PBE run on trigonal C₃Ge₄Si [P3m1], (11-20)-oriented surface, d_slab = 6.7 Å finished: surface formation energy = 0.74 J/m2
r2SCAN run on trigonal kalsilite (AlKO₄Si), In_Si, 1 in every 6 substituted finished: cell spin magnetic moment = 1.001 μ_B, largest single-site spin moment (m_max) = 0.142 μ_B
MACE-MPA-0 (machine-learned potential) run on TlSe [P63/mmc], (10-10) surface, 4.5 Å film finished: surface formation energy = 0.10 J/m2
PBEsol run on MnP-type platinum monogermanide [Pnma] finished: lattice parameter a = 5.750 Å, cell parameter along the b axis = 3.693 Å, cell length c = 6.095 Å, theoretical density = 13.74 g/cm³, mean NN distance = 2.489 Å, average bond length from Pt to its 10 closest atoms = 2.736 Å; vs lab value: a = 5.719, b = 3.697, c = 6.084 Å (diffraction, on the paper's own axes)
r2SCAN run on trigonal BInPSb [P3m1], (11-20)-oriented surface, d_slab = 7.8 Å finished: computed energy gap = 0.98 eV
HSE06 run on STe₃W₂, free-standing 2D crystal finished: electron affinity = 3.63 eV
PBEsol run on rhombohedral AlGaN₂ [R3m], (11-20)-oriented surface, d_slab = 6.3 Å finished: ionization potential (IP) = 5.81 eV
vdW-DF2 run on monoclinic MoSe₃TeW [C2/m] finished: hole effective mass (harmonic mean over directions) = 1.147 m_0
HSE06 run on monoclinic S₂Se₂SnZr [Pm], free-standing 2D crystal, layer count 1 finished: computed minimum direct energy gap = 1.259 eV
PBE run on trigonal Al₂AsSb [P3m1], (11-20)-oriented surface, d_slab = 8.4 Å finished: computed energy gap = 1.33 eV
PBE run on tetragonal BeSe₅Zn₄ [I-4m2], (100)-oriented surface, d_slab = 5.9 Å finished: electron affinity = 3.83 eV
PBE run on monoclinic AuCu₃Sn₄ [P2/m], In_Sn (next to 2 Au and 4 Cu), 1 in every 16 substituted finished: lattice parameter a = 5.213 Å, cell parameter along the b axis = 4.255 Å, cell length c = 7.368 Å, average distance from the impurity site to the 6 nearest atoms = 2.800 Å, lattice volume change on a per-atom basis = -0.170 %
PBEsol run on Ba2CaOsO6 [Fm-3m], neutral Ca-on-Ba antisite, 30-atom cell (remark: doubtful) finished: density of states N(E) averaged over approximately EF ± 0.4 eV = 0.569 states/eV per atom
r2SCAN run on hexagonal HfN₂W [P-6m2], (11-20)-oriented surface, d_slab = 8.7 Å finished: WF = 4.33 eV
PBEsol run on monoclinic GST225 [Cm], neutral Sb_Ge (site 2 of 2), 36-atom host supercell finished: mean radial displacement of the defect's first coordination shell (positive outward) = 0.078 Å, largest atomic shift in the host crystal = 0.164 Å
vdW-DF-C09 run on rocksalt titanium(IV) carbide [Fm-3m], (001)-oriented surface, d_slab = 6.4 Å finished: density of states N(E) averaged over approximately EF ± 0.2 eV = 0.194 states/eV per atom
r2SCAN run on Na4IrO4 [I4/m], (001) surface, 4.8 Å film (remark: doubtful) finished: net magnetic moment μ = 0.33 μ_B/atom
PET-OMat-S (machine-learned potential) run on orthorhombic CoPd [Pmmn], (100)-oriented surface, d_slab = 9.2 Å finished: surface formation energy = 1.76 J/m2
PBE run on trigonal C₂PdRb₂ [P-3m1], (11-20)-oriented surface, d_slab = 8.0 Å finished: ionization potential (IP) = 2.65 eV
rev-vdW-DF2 run on MoReS4 [Pm], sheet, 2 layers finished: cleavage energy Ecl = 0.42 J/m2
rVV10 run on C [Fmmm], sheet, 3 layers (remark: doubtful) finished: cleavage energy Ecl = 0.49 J/m2
PBEsol run on tetragonal Al₂CuRh [P4/mmm], (110)-oriented surface, d_slab = 6.3 Å finished: mean NN distance = 2.542 Å, distance between the top and bottom atomic planes of the slab = 4.360 Å, shortest interatomic distance = 2.494 Å
r²SCAN+D3(BJ) run on monoclinic Hf₂S₃Se₃Ti [Cm], free-standing 2D crystal, layer count 1 finished: electron affinity = 5.44 eV
LDA run on TiVO4 [Cmmm], (100) surface, 12.8 Å film finished: computed energy gap = 0.00 eV
rev-vdW-DF2 run on monoclinic Ge₂Se₃Sn₂Te [Pm] finished: average bond length from Se to its 3 closest atoms = 2.714 Å
LDA run on monoclinic Al₂AsIn₂Sb₃ [Pm], P_As (site 1 of 2), 1 in every 4 substituted finished: computed HOMO-LUMO gap = 0.044 eV
LDA run on monoclinic Mo₂SSe₂Te [P2₁/m], free-standing 2D crystal, 2L finished: electron affinity = 4.33 eV
PBEsol run on hexagonal HfMoN₂ [P-6m2] (remark: without LO-TO splitting) finished: highest Γ-point phonon frequency = 551 cm-1
LDA run on orthorhombic lead(II) chromate [Cmmm] finished: net magnetic moment μ = 0.33 μ_B/atom
PBEsol run on Sr2Bi [I4/mmm], (100) surface, 7.5 Å film finished: surface formation energy = 0.54 J/m2
PBE+D3(BJ) run on monoclinic PtSnTe₄ [P2/m], neutral v_Sn, 24-site supercell, all Δμ = 0 relative to the elemental phases finished: energy of formation = 1.41 eV
PBEsol run on AlGaO3 [P-1], Pb substituting for Al, 1 in 6 finished: largest single-site spin moment (m_max) = 0.206 μ_B